compound, symmetry, case, experiment, functional, atomic volume [Å^3/atom]
tetragonal Hg3PbS4, #121, -, -, GGA-PBEsol, 27.4
Ti2TaGe3, P2/m, -, -, HSE, 15.9
stannite Cu2GeSe4Zn, #121, -, volume = 21.73 Å³/atom (diffraction), DFT-LDA, 20.7
trigonal BaCu2S2, #164, -, BaCu2S2 (Pnma): volume = 19.51 Å³/atom (diffraction), r²SCAN, 20.1
cubic AgBaBiSr, #216, -, -, PET-OMat-S (machine-learned potential), 35.9
tetragonal ordered IrGa0.5Al0.5, #123, -, -, SG4, 13.6
ScZrNiZn, P4mm, -, -, PET-OMat-S (machine-learned potential), 17.4
orthorhombic Ca2MgO3, #71, at a pressure of 1.5 GPa, -, DFT-LDA, 11.7
rhombohedral C2MgNa2O6, #166, -, C2MgNa2O6 (R-3): volume = 10.52 Å³/atom (diffraction), HSE, 10.7
zincblende HgSe, -, -, volume = 28.15 Å³/atom (diffraction), DFT-LDA, 28.0
tetragonal AgPd2Sc3, #123, -, -, MACE-MPA-0 (machine-learned potential), 18.9
tetragonal CaGe2MgRh2, #99, -, -, GGA-PBEsol, 18.4